Computed values

compound; symmetry; case; functional; remark; result; experiment
monoclinic YRbBr4; C2/c, no. 15; Ba atom occupying a Rb lattice site; the study of a defect in HSE06 (in r²SCAN+rVV10's lattice); -; "EA − E_VBM of the defect (HSE06) 4.73 eV; HSE06 ionization energy of the deepest defect level, measured from the nearer band edge 0.83 eV; dopant donor level below the CBM (HSE06) 0.83 eV"; -
ZrRuAs; P-62m; -; DFT-r2SCAN; -; formation enthalpy -0.94 eV/atom; -
HfGe2O6; C2/c; interstitial Li; r²SCAN, against HSE06's band edges; -; "donor CTL below the CB minimum 1.46 eV; energy of the defect's acceptor level (E_VBM = 0) 4.50 eV; depth ΔE of the deepest defect level from the closer of Ec and Ev 1.46 eV"; -
orthorhombic ZnTi3N; Cmcm, no. 63; S in an interstitial position; DFT-r2SCAN; -; Δμ_tot of the cell upon incorporation of a single S atom 0.00 Bohr magnetons; -
hexagonal Mn3Hf2Ge; P63/mmc, no. 194; -; DFT-r2SCAN; -; "shear modulus μ 92 GPa; E-modulus 210 GPa"; -
hexagonal Ga2Co3La(20-21); P6/mmm, no. 191; -; DFT-r2SCAN; -; electron work function 3.81 eV; -
tarapacaite (potassium chromate(VI)); -; non-spin-polarized; DFT-r2SCAN; -; average volume per atom 16.5 A^3/atom; K2CrO4 (Pnma): volume = 16.84 Å³/atom (diffraction)
tetragonal HfBa2O4; I4/mmm, no. 139; -; G₀W₀@r²SCAN; -; calculated minimum direct gap minus fundamental gap from G0W0, excluding exciton binding 0.21 eV; -
tetragonal Sn8Cd3Be4OsP16; I-4, no. 82; -; DFT-HSE06; -; calculated band gap 0.00 eV; -
tetragonal HgMn2Ti3; P4/mmm, no. 123; -; DFT-r2SCAN; -; "shear modulus μ 50 GPa; E-modulus 126 GPa"; -
tetragonal AlW(110); P4/nmm, no. 129; slab: large; DFT-r2SCAN; -; "adsorption energy of H2O calculated with the r²SCAN functional -0.58 eV; adsorption energy of NH3 calculated with the r²SCAN functional -1.02 eV; E_ads(H2O) − E_ads(NH3) (r2SCAN) 0.44 eV"; -
BaAl4O7; Pnma; interstitial Ag; the study of a defect (r²SCAN, against HSE06's band edges); -; "defect formation energy at mid-gap under the most favorable growth conditions 1.70 eV; silver interstitial defect formation energy relative to the pure element, with the Fermi level at midgap 1.70 eV"; -
indium vanadate-V; -; -; derived from HSE06, and from the study of self-trapping (r²SCAN, with the carrier's self-interaction removed), with any spin-orbit correction; -; calculated bandgap with any SOC correction, minus the depth of the electron polaron level 2.54 eV; -
Zr3Ru3SiP2; P-62m; -; DFT-r2SCAN; -; "shear modulus μ 110 GPa; E-modulus 282 GPa"; -
Ti3N2; C2/m; -; DFT-r2SCAN; -; B0 211 GPa; -
columbite-type magnesium metavanadate; Pbcn, no. 60; Cu in an interstitial position; DFT-r2SCAN; for that concentration alone, with the framework broken; E_bind (single Cu interstitial) -1.52 eV; -
chalcopyrite AgInS2; I-42d; -; DFT-HSE06; -; lowest antisite pair formation energy 1.30 eV; -
cubic ZnIrTi2(110); Fm-3m, no. 225; -; DFT-r2SCAN; -; electron work function 4.27 eV; -
tetragonal Ta2La2BaN6; I4/mmm, no. 139; -; DFT-r2SCAN; -; "theoretical density 8.05 g/cc; ΔE vs. competing phases 25 meV atom⁻¹; crystal binding energy relative to isolated atoms 6.45 eV/atom; density of states at the Fermi energy 0.04 per eV per atom"; -
orthorhombic Ra4GeSiS8; Pmc21, no. 26; K atom occupying a Ra lattice site; r²SCAN+rVV10; -; room-temperature spectral width of the acceptor emission 0.519 eV; -
hexagonal SnZnMg; P63mc, no. 186; -; DFT-r2SCAN; -; magnetic moment per atom 0.00 μB/atom; -
monoclinic Tl3CsSe2(001); C2/m, no. 12; -; DFT-r2SCAN; -; surface energy σ 0.12 J m-2; -
Ag2Ga2SeS3; C2; P on S's site; the study of a defect (r²SCAN, against HSE06's band edges); -; "defect formation energy at mid-gap under the most favorable growth conditions 0.93 eV; ΔHf of the defect at EF = E_VBM + Eg/2 on its energetically preferred site, in its most favorable growth limit 0.93 eV"; -
Bi8CuSi7O28; P1; -; DFT-r2SCAN; -; average volume per atom 13.6 A^3/atom; -